Computed values

With PBE+D3(BJ), we obtain for Sn3SSe5 (R3) a volume of 25.1 Å³/atom.
With DFT (PBEsol), we obtain for BaSrMg4 (P63mc) a density of 2.840 g/cm³, a mean distance to the nearest neighbour of 3.363 Å, a lattice constant a of 6.470 Å, a lattice constant c of 10.39 Å and a mean distance from the Ba site to its 16 nearest neighbours of 3.817 Å.
With GW (G₀W₀@PBE), we obtain for zinc telluride (F-43m, #216) (+2% (111) biaxial strain) a theoretical smallest direct gap of 1.668 eV. Experiment gives unstrained ZnTe (cubic, F-43m) a band gap of 2.26 eV (300 K).
With rigid-ion Morse (force field), we obtain for Ge1 O8 Si2 Sn1 (C2, #5) (-3% (001) biaxial strain) an energy relative to the unstrained cell of 1.232 meV/atom and a mean in-plane stress, positive in tension of -0.218 GPa.
With DFT (PBEsol), we obtain for Mg1 S1 Se1 Zn1 (P3m1, #156) a lowest optical phonon at the zone centre (negative if imaginary) of 39.93 cm⁻¹.
Calculations on Se1 Si1 Sr3 (P3m1, #156) (pressurized to 1 GPa) with DFT (PBEsol) (remark: doubtful) yield a hole mass (harmonic mean over directions) of 0.382 m_e.
Calculations on C5 Ta1 Ti4 (R-3m, #166) with GFN1-xTB (tight binding) yield a lowest optical phonon at the zone centre (negative if imaginary) of 103.7 cm⁻¹.
Calculations on Ir2 Nb1 O8 Ru1 (Cmm2, #35) (-0.8% strain applied along the [001] axis) with DFT (PBE) yield a volume of 11.2 Å³/atom.
Calculations on NbWMo (P3m1) (-3% biaxial strain in the (0001) plane) with SCAN yield a mean Fermi velocity of 7.731 10⁵ m/s, an energy relative to the unstrained cell of 27.76 meV/atom and a mean in-plane stress, positive in tension of -9.396 GPa.
Calculations on SnSi3C2Ge2 (Amm2) (at 6 GPa) with DFT (LDA) yield a density of states within about 0.2 eV of the Fermi level of 0.206 states/eV per atom.
Calculations on a sheet of Mo3S4Se2 with hybrid DFT (HSE06) yield a theoretical band gap of 2.07 eV.
Calculations on Sr2MgB2O6 (C2/m) (+1.5% biaxial strain in the (010) plane) with GLLB-SC yield a theoretical smallest direct gap of 8.078 eV. Experimentally, unstrained Sr2MgB2O6 (C2/m) has an optical gap of 7.21 eV (single crystal, UV cut-off edge in transmission).
With DFT (PBE), we obtain for Cu1 O4 Sn3 (P4/mmm, #123) a density of states within about 0.2 eV of the Fermi level of 0.216 states/eV per atom, a spin polarisation near the Fermi level of -35.92 % and a largest spin moment on one atom of 0.518 μB.
With HSE06@PBE, we obtain for Mo1 S1 Se1 (P-6m2, #187) (-2.4% (0001) biaxial strain) a theoretical smallest direct gap of 1.834 eV.
Calculations on Ca1 Hf2 O6 Sn1 (Amm2, #38) with DFT (LDA) yield a volume of 13.5 Å³/atom.
With GW (G₀W₀@PBE), we obtain for Hf1 Ni2 Sn2 Zr1 (R3m, #160) (+1% strain applied along the [0001] axis) a theoretical band gap of 0.84 eV.
With DFT (PBE), we obtain for Nb3TiN4 (P-6m2) (-1% biaxial strain in the (0001) plane) a volume of 10.5 Å³/atom.
With PBE+D3(BJ), we obtain for Mo1 Re1 S8 W2 (P3m1, #156) (-2.4% strain applied along the [11-20] axis) a density of states within about 0.4 eV of the Fermi level of 0.239 states/eV per atom, an energy relative to the unstrained cell of 6.393 meV/atom and a uniaxial stress, positive in tension of -5.111 GPa.
With DFT (PBEsol), we obtain for Cu1 Ta1 Zr1 (I4mm, #107) a bulk modulus of 149 GPa.
With PBEsol+D3, we obtain for Ag1 Au1 S1 (Cmcm, #63) a lowest optical phonon at the zone centre (negative if imaginary) of 27.62 cm⁻¹.
Calculations on Co3 Fe1 (C2/m, #12) with MEAM (force field) yield a volume of 11.3 Å³/atom.
Calculations on Ge1 O6 Ti2 (C2, #5) with DFT (PBEsol) (remark: doubtful) yield a hole mass (harmonic mean over directions) of 2.696 m_e.
Calculations on Co8 Nb1 Ti3 (R3m, #160) with MACE-MPA-0 (machine-learned potential) yield a lowest optical phonon at the zone centre (negative if imaginary) of 63.21 cm⁻¹.
With DFT (PBE), we obtain for Co (Fm-3m) (no spin) a volume of 10.3 Å³/atom. In experiments on Co (Fm-3m), the volume is 11.13 Å³/atom (291 K, diffraction).
Calculations on a sheet of WMo3SSe7 (-1% biaxial strain in its plane) with HSE06@PBE (remark: doubtful) yield an electron affinity of 3.47 eV.
Calculations on Ge2 S1 Se1 (R-3m, #166) with DFT (LDA) yield a bulk modulus of 73 GPa.
Calculations on P1 S2 Sc1 Te2 (C2, #5) with PET-OMAD-S+D3(BJ) (machine-learned potential) (remark: without LO-TO splitting) yield a top optical phonon of 507 cm-1.
With DFT (r2SCAN), we obtain for Cd1 Mg1 Te4 Zn2 (Cm, #8) (+1.5% biaxial (001) strain at constant perpendicular cell length) an energy relative to the unstrained cell of 3.932 meV/atom and a mean in-plane stress, positive in tension of 1.388 GPa.
Calculations on Ba1 O2 S1 V1 (Pmm2, #25) (+0.75% strain applied along the [010] axis) with rev-vdW-DF2 yield a density of states within about 0.2 eV of the Fermi level of 0.420 states/eV per atom, a spin polarisation near the Fermi level of 75.76 % and a largest spin moment on one atom of 0.730 μB.
Calculations on nickeline (nickel monoarsenide) (-1% (0001) biaxial strain) with DFT (PBE) (remark: without LO-TO splitting) yield a top optical phonon of 274 cm-1.
With BLYP, we obtain for Cs2 I6 Pd1 (I4/mmm, #139) (remark: doubtful: it includes the strain energy of another functional's geometry) an energy of formation of -0.81 eV/atom.
Calculations on tetragonal indium(II) telluride (I4/mcm, #140) (-2.25% strain applied along the [110] axis) with revTPSS yield a theoretical band gap of 0.00 eV. Experimentally, unstrained InTe (I4/mcm) has a band gap of 0.22 eV (polycrystal, optical absorption).